| Crystal | Symmetry | System | Theory | Remark | Result | measured |
|---|---|---|---|---|---|---|
| MnRu2Co3 | C2/m | - | PBEsol | doubtful; without LO-TO splitting | ω_max(Γ) 292 cm⁻¹ | - |
| trigonal ZrVN2 | P3m1 | -1% biaxial strain parallel to (0001) | rSCAN | - | DOS within ~0.4 eV of EF 0.594 states/eV per atom | - |
| FeB-type HfSi | - | - | optB88-vdW | - | volume 17.2 Å^3/atom | volume = 16.97 Å³/atom (diffraction) |
| monoclinic Cs2Ba2STe2 | C2/m | in the Cs2Pb2STe2 lattice | r2SCAN | - | hole conductivity effective mass (directional harmonic mean) 1.949 mₑ | - |
| hexagonal LiBa2AgP2 | P-6m2 | - | SOGGA11 | - | electron effective mass m* 0.57 mₑ | - |
| MnGa2Al6 | P-62m | -2% uniaxial strain along [0001] | r2SCAN | - | DOS within ~0.2 eV of EF 0.273 states/eV per atom; strain energy per atom 2.509 meV atom⁻¹; longitudinal stress in uniaxial tension (+) or compression (−) -2.564 GPa | - |
| trigonal Zr2Pt2Se7Te | P3m1 | - | r2SCAN+D3(BJ) | - | enthalpy of formation -1.00 eV per atom | - |
| rhombohedral Al7P2As3Bi2 | R3m | +0.8% biaxial strain parallel to (0001) | r2SCAN | - | strain energy per atom 1.353 meV atom⁻¹; avg. in-plane stress (+ = tension) 1.142 GPa | - |
| tetragonal Ti8Sn | I4/mmm | - | PET-MAD-S 1.6 (machine-learned potential) | - | C44 77.32 GPa; ν_VRH 0.291; polycrystalline longitudinal sound velocity 5.585 km/s; polycrystalline transverse sound velocity 3.032 km/s; Debye temperature from elastic constants 386.0 K | - |
| trigonal WV3S2Se6 | P3m1 | in the WMo3S2Se6 lattice | r2SCAN+rVV10 | - | DOS within ~0.4 eV of EF 0.236 states/eV per atom; spin polarization around the Fermi energy -25.88 %; largest on-site spin moment 1.093 Bohr magnetons | - |
| LaPt2Ga | P63/mmc | - | PBEsol | doubtful | DOS within ~0.2 eV of EF 0.462 states/eV per atom | - |
| trigonal TiMo3Se2Te6 | P3m1 | - | vdW-DF2 | - | enthalpy of formation -0.34 eV per atom | - |
| monoclinic C5RuSe5 | C2/c | at a pressure of 8 GPa | PBEsol | - | electron effective mass m* 0.70 mₑ | - |
| LiLa2TaO6 | P21/c | at 12 GPa | HSE06 | - | computed Eg 5.65 eV | - |
| rhombohedral Cs2Rb2HgSb2 | R-3m | +1% biaxial strain parallel to (0001) | PBEsol | - | hole conductivity effective mass (directional harmonic mean) 1.101 mₑ; strain energy per atom 0.670 meV atom⁻¹; avg. in-plane stress (+ = tension) 0.217 GPa | - |
| tetragonal ordered Sn0.5Ge0.5As | I-42d | - | PBEsol | without LO-TO splitting | ω_max(Γ) 247 cm⁻¹ | - |